Q: What does PET-MAD-S 1.6 (machine-learned potential) give for trigonal YIn2N3 (space group P-3m1)?
A: The formation energy is -0.65 eV/atom.

Task: estimate the revTPSS result for monoclinic RuCoB2 (space group P2_1/m) (remark: doubtful: it includes the strain energy of another functional's geometry).
Answer: formation energy -0.31 eV/atom

Task: estimate the PBEsol result for hexagonal Y2InAs3 (space group P-6m2).
Answer: formation energy -0.90 eV/atom

Q: What does PBEsol give for trigonal Co3Pd (space group P-3m1)?
A: The formation energy is 0.09 eV/atom.

Q: What does LDA give for stishovite (SiO2) (space group P42/mnm) (remark: doubtful: it includes the strain energy of another functional's geometry)?
A: The formation energy is -3.31 eV/atom.
Measurements on it find a formation enthalpy of -874.4 kJ/mol (stishovite, 298 K).

Task: estimate the PBE result for PbSiGe2 (space group R3m).
Answer: formation energy 0.24 eV/atom

Q: What does PBEsol give for tetragonal LaRu2P2 (space group I4/mmm)?
A: The formation energy is -1.09 eV/atom.

Task: estimate the PBE result for tetragonal Ni4MnGe3 (space group I4/mmm) (remark: doubtful).
Answer: formation energy 0.01 eV/atom

Task: estimate the r2SCAN result for tetragonal ordered ZnS0.4Se0.6 (space group I-4m2) (remark: doubtful: it includes the strain energy of another functional's geometry).
Answer: formation energy -0.89 eV/atom

Task: estimate the PBE result for tetragonal TiAlAs2 (space group P-4m2).
Answer: formation energy -0.30 eV/atom

Q: What does PBE give for monoclinic ErNi2B2 (space group C2/c)?
A: The formation energy is -0.57 eV/atom.

Task: estimate the PBEsol result for cubic Pt3Cd (space group Pm-3m).
Answer: formation energy -0.17 eV/atom

Q: What does r2SCAN give for orthorhombic Ba2YInSe5 (space group Cmc2_1) (remark: doubtful: it includes the strain energy of another functional's geometry)?
A: The formation energy is -1.92 eV/atom.

Q: What does r²SCAN+rVV10 give for gamma′-tetracobalt nitride (ferromagnetically ordered) (remark: doubtful: it includes the strain energy of another functional's geometry)?
A: The formation energy is 0.05 eV/atom.

Task: estimate the MS2 result for w-boron nitride (space group P6_3mc) (remark: doubtful: it includes the strain energy of another functional's geometry).
Answer: formation energy -1.27 eV/atom
As measured, it has a formation enthalpy of -263.2 kJ/mol (powder, 298.15 K, fluorine bomb calorimetry).

Q: What does PET-OMat-S (machine-learned potential) give for orthorhombic PdNi2 (space group Immm)?
A: The formation energy is 0.03 eV/atom.

Q: What does LDA give for cubic Cs2PbCuBr6 (space group Fm-3m) (remark: doubtful: it includes the strain energy of another functional's geometry)?
A: The formation energy is -1.36 eV/atom.

Q: What does MACE-MPA-0 (machine-learned potential) give for Ba2CdHgTe4 (space group Pmn21)?
A: The formation energy is -1.03 eV/atom.

Q: What does PBE+U give for orthorhombic K2NiAs2O7 (space group P2_12_12)?
A: The formation energy is -1.85 eV/atom.

Q: What does r2SCAN give for monoclinic ordered CdTe0.75S0.25 (space group Cm)?
A: The formation energy is -0.59 eV/atom.

Task: estimate the TPSS result for Mn2FePd (space group P4/mmm) (remark: doubtful: it includes the strain energy of another functional's geometry).
Answer: formation energy 0.01 eV/atom

Task: estimate the PBEsol result for trigonal Li2CoNiO4 (space group P-3m1) (remark: doubtful: it includes the strain energy of another functional's geometry).
Answer: formation energy -1.37 eV/atom

Q: What does SCAN give for cubic Pb2HfZrO6 (space group Fm-3m)?
A: The formation energy is -2.77 eV/atom.

Q: What does PBEsol give for rhombohedral In5PAsSb3 (space group R3m)?
A: The formation energy is -0.08 eV/atom.